Calculated properties

RhIrW2 (space group Pmm2, orthorhombic) / r²SCAN+SOC / density of states within about 0.2 eV of the Fermi level 0.652 states/eV per atom / mean Fermi velocity 5.177 10⁵ m/s
Be5Zn (space group F-43m) / DFT (PBEsol) / density of states within about 0.2 eV of the Fermi level 0.114 states/eV per atom / shear modulus (Hill average) 107.2 GPa / Young's modulus (Hill average) 247.8 GPa / elastic constant C11 255.2 GPa / elastic constant C12 52.54 GPa / elastic constant C44 111.2 GPa
ZnFe2MnN (space group P4/mmm, tetragonal) / DFT (PBEsol) / density of states within about 0.2 eV of the Fermi level 0.800 states/eV per atom / spin polarisation near the Fermi level -11.41 % / largest spin moment on one atom 1.318 μB
Sn4Ni3 (space group C2/m, monoclinic), at a pressure of 20 GPa / AM05+SOC / density of states within about 0.2 eV of the Fermi level 0.342 states/eV per atom
TaSnPtS6 (space group Cm) / hybrid DFT (HSE06) / density of states within about 0.2 eV of the Fermi level 0.304 states/eV per atom
InPdScMg (space group F-43m, cubic) / hybrid DFT (HSE06) / density of states within about 0.2 eV of the Fermi level 0.420 states/eV per atom / mean Fermi velocity 7.319 10⁵ m/s / shear modulus (Hill average) 28.29 GPa / Young's modulus (Hill average) 76.13 GPa / elastic constant C11 97.37 GPa / elastic constant C12 74.61 GPa
Ga4AlAsBi4 (space group R3m, rhombohedral), fixed Ga4AlAsSb4 cell / DFT (PBEsol) / density of states within about 0.2 eV of the Fermi level 0.076 states/eV per atom
Ba2Zn4AlGaIn2 (space group Amm2) / BEEF-vdW / density of states within about 0.2 eV of the Fermi level 0.455 states/eV per atom
Ni2PtRuGe2 (space group P4mm, tetragonal) / DFT (LDA) / density of states within about 0.2 eV of the Fermi level 0.884 states/eV per atom / largest spin moment on one atom 0.000 μB
AgPtZr (space group I4mm, tetragonal) / HISS / density of states within about 0.2 eV of the Fermi level 0.271 states/eV per atom / mean Fermi velocity 6.922 10⁵ m/s / shear modulus (Hill average) 65.86 GPa / Young's modulus (Hill average) 173.3 GPa / elastic constant C11 219.4 GPa / elastic constant C12 162.1 GPa
ZnCoPtZr (space group I-4m2, tetragonal) / WC / density of states within about 0.2 eV of the Fermi level 0.404 states/eV per atom / mean Fermi velocity 4.234 10⁵ m/s / spin polarisation near the Fermi level 48.94 % / largest spin moment on one atom 1.036 μB
CuCeGe (space group P63/mmc, hexagonal), -0.8% equibiaxial strain in (0001) / AM05+SOC / density of states within about 0.2 eV of the Fermi level 2.805 states/eV per atom / largest spin moment on one atom 0.627 μB / largest orbital moment on one atom, in size 0.429 μB; vs expt.: unstrained CuCeGe (P63/mmc): ordered moment = 1.11 μB (for Ce, 1.5 K, neutron powder diffraction)
Ni2CuMgC (space group P4/mmm, tetragonal) / PBEsol+SOC / density of states within about 0.2 eV of the Fermi level 0.513 states/eV per atom
W2PtCoP4 (space group P-3m1, trigonal), fixed CoNiW2P4 cell / HISS+SOC / density of states within about 0.2 eV of the Fermi level 0.198 states/eV per atom
RhRu7 (space group Fm-3m, cubic) / DFT (LDA) / density of states within about 0.2 eV of the Fermi level 1.023 states/eV per atom
YNiCdSi2 (space group I-4m2) / DFT (LDA) / density of states within about 0.2 eV of the Fermi level 0.242 states/eV per atom
AlCoIrZr (space group F-43m, cubic), +2.4% equibiaxial strain in (001) / SCAN / density of states within about 0.2 eV of the Fermi level 0.248 states/eV per atom / mean Fermi velocity 5.113 10⁵ m/s / spin polarisation near the Fermi level 99.41 % / largest spin moment on one atom 1.411 μB
CuWTi (space group P4/nmm, tetragonal) / DFT (r2SCAN) / density of states within about 0.2 eV of the Fermi level 0.492 states/eV per atom / Drude plasma energy (mean over directions) 4.394 eV / Drude plasma energy (in the basal plane) 4.827 eV / Drude plasma energy (along c) 3.366 eV / resistivity times mean free path, ρλ (mean over directions) 11.95 10⁻¹⁶ Ω m² / resistivity times mean free path, ρλ (in the basal plane) 10.12 10⁻¹⁶ Ω m²
InAg2Au (space group I4/mmm, tetragonal) / DFT (r2SCAN) / density of states within about 0.2 eV of the Fermi level 0.292 states/eV per atom / mean Fermi velocity 11.85 10⁵ m/s
GaTi3C (space group Cmcm, orthorhombic) / DFT (PBEsol) / density of states within about 0.2 eV of the Fermi level 0.680 states/eV per atom / shear modulus (Hill average) 111.6 GPa / Young's modulus (Hill average) 270.9 GPa / Poisson's ratio (Hill average) 0.214 / longitudinal speed of sound in a polycrystal 7.504 km/s / transverse speed of sound in a polycrystal 4.527 km/s
TiHfSe2Te2 (space group P-3m1, trigonal) / optB88-vdW / density of states within about 0.2 eV of the Fermi level 0.473 states/eV per atom / shear modulus (Hill average) 20.78 GPa / Young's modulus (Hill average) 51.37 GPa / elastic constant C11 88.71 GPa / elastic constant C12 18.87 GPa / elastic constant C13 14.69 GPa
VWN (space group C2/m, monoclinic) / DFT (LDA) / density of states within about 0.2 eV of the Fermi level 0.597 states/eV per atom
NiAs-type PtSn (space group P63/mmc) / DFT (r2SCAN) / density of states within about 0.2 eV of the Fermi level 0.345 states/eV per atom / mean Fermi velocity 10.87 10⁵ m/s
Co2PtPdSi2 (space group P4mm), +0.75% uniaxial strain along [110] / vdW-DF-cx / density of states within about 0.2 eV of the Fermi level 0.779 states/eV per atom / energy relative to the unstrained cell 0.523 meV/atom / uniaxial stress, positive in tension 1.755 GPa
ThSi2-type BaGe2 (space group I41/amd) / DFT (PBEsol) / density of states within about 0.2 eV of the Fermi level 0.366 states/eV per atom / resistivity times mean free path, ρλ (mean over directions) 31.34 10⁻¹⁶ Ω m² / resistivity times mean free path, ρλ (in the basal plane) 27.93 10⁻¹⁶ Ω m² / resistivity times mean free path, ρλ (along c) 41.48 10⁻¹⁶ Ω m²
Lu2AsBi (space group R-3m, rhombohedral), -1.2% equibiaxial strain in (0001) / OFR2 / density of states within about 0.2 eV of the Fermi level 0.171 states/eV per atom / mean Fermi velocity 6.940 10⁵ m/s / energy relative to the unstrained cell 1.985 meV/atom / mean in-plane stress, positive in tension -1.552 GPa
HfCo2Si2 (space group I4/mmm, tetragonal), +1.5% equibiaxial strain in (100) / DFT (LDA) / density of states within about 0.2 eV of the Fermi level 0.530 states/eV per atom
Ru3V (space group P63/mmc, hexagonal) / DFT (PBEsol) / density of states within about 0.2 eV of the Fermi level 1.363 states/eV per atom
V3MgN (space group Pm-3m, cubic) / HISS+SOC (remark: doubtful: the cells may be in different spin or electronic states, so their differences needn't come from the stated change) / density of states within about 0.2 eV of the Fermi level 0.514 states/eV per atom
Ni2ZnSb (space group Fm-3m, cubic), fixed MgNi2Sb cell / MS2 / density of states within about 0.2 eV of the Fermi level 0.366 states/eV per atom / mean Fermi velocity 6.731 10⁵ m/s / largest spin moment on one atom 0.000 μB
AgNbHf (space group P4/nmm, tetragonal) / hybrid DFT (HSE06) / density of states within about 0.2 eV of the Fermi level 0.662 states/eV per atom
V2Ti2C3 (space group I4/mmm, tetragonal) / DFT (PBEsol) / density of states within about 0.2 eV of the Fermi level 0.622 states/eV per atom / shear modulus (Hill average) 144.7 GPa / Young's modulus (Hill average) 363.6 GPa / elastic constant C11 519.2 GPa / elastic constant C12 132.8 GPa / elastic constant C13 107.8 GPa